Simulation summary

Compound, Symmetry, Case, Method, Remark, Result, experiment
tetragonal CsSrBi, "P4/nmm, No. 129", 3 GPa, DD-RSH-CAM, -, calculated smallest direct gap 1.898 eV, -
rhombohedral CrPt2Al4, "R-3m, No. 166", -, r²SCAN, -, bulk modulus 157 GPa, -
monoclinic Ca4Bi4O8IBr3, "Cm, No. 8", -, PBEsol, -, volume 20 Å³/atom, -
monoclinic W5Mo, "C2/m, No. 12", +3.6% (100) biaxial strain, PET-OMat-S (machine-learned potential), -, "energy relative to the unstrained cell 63.09 meV/atom; mean in-plane stress, positive in tension 16.45 GPa", -
orthorhombic Ag3BrI2, "Imm2, No. 44", -, r²SCAN, without LO-TO splitting, top optical phonon 127 cm-1, -
FeGa3, P42/mnm, -, r²SCAN, -, lattice constant a 6.186 Å; lattice constant c 6.489 Å; density 7.089 g/cm³; mean distance to the nearest neighbour 2.352 Å; shortest distance from Ga to its first shell of neighbours 2.333 Å; longest distance from Ga to its first shell of neighbours 2.467 Å, "a = 6.262, c = 6.556 Å"
orthorhombic MoCoNi2Si5, "Imm2, No. 44", +2% (100) biaxial strain, r²SCAN, -, longest distance from Co to its first shell of neighbours 2.423 Å; strain normal to the (100) plane -1.456 %, -
CSe2, P42/mnm, at 2 GPa, rVV10, doubtful, hole mass (harmonic mean over directions) 0.579 m_e, -
orthorhombic Cr2Fe, "Cmcm, No. 63", -, MVS, -, net moment 0.8 μB/atom, -
tetragonal UWN4, "P4/mmm, No. 123", -, SG4, -, lowest optical phonon at the zone centre (negative if imaginary) -466.9 cm⁻¹, -
tetragonal HfTiN, "P4/nmm, No. 129", -, PET-OMat-S (machine-learned potential), -, volume 14 Å³/atom, -
TaCo, P4/nmm, -, PBEsol, -, calculated band gap 0.0 eV, -